DFT results

At the SevenNet-0 (machine-learned potential) level, a Cd-for-Ga substitution (Cd_{Ga}) in beta-GaSe [P6_3/mmc, no. 194] (1 out of 16) (remark: doubtful: it includes the strain energy of another functional's geometry) shows a substitution energy of 0.94 eV. At the DFT (PBEsol) level, a B2 FeRh(110) slab (10.5-Å-thick slab) shows a work function of 4.94 eV. At the PET-OMat-S (machine-learned potential) level, the (001) surface of Ni2GeSi [P21] (13.8 Å film) shows a surface energy of 0.68 J/m². At the DFT (PBE) level, an O-for-N substitution (O_{N}) in Ti2NCl [P-6m2, no. 187] (1 out of 9) shows a substitution energy of -1.67 eV. As measured, InGaO3 (P63/mmc) has a volume of 11.42 Å³/atom (diffraction). According to MACE-MPA-0+D3(BJ) (machine-learned potential), monoclinic InGaO3 [C2/m, no. 12] has a volume of 12.6 Å³ per atom. According to DFT (PBEsol), NbMoV8Si6 [I-42m, no. 121] has a volume of 13.2 Å³ per atom. At the rev-vdW-DF2 level, the (001) surface of Na3AsS4 [P-421c] (7.2 Å film) (remark: doubtful: it includes the strain energy of another functional's geometry) shows a surface energy of 0.41 J/m². At the LAK level, Mg2Cd6Se4TeS3 [Cm] (remark: doubtful: it includes the strain energy of another functional's geometry) shows a formation energy of -0.96 eV per atom.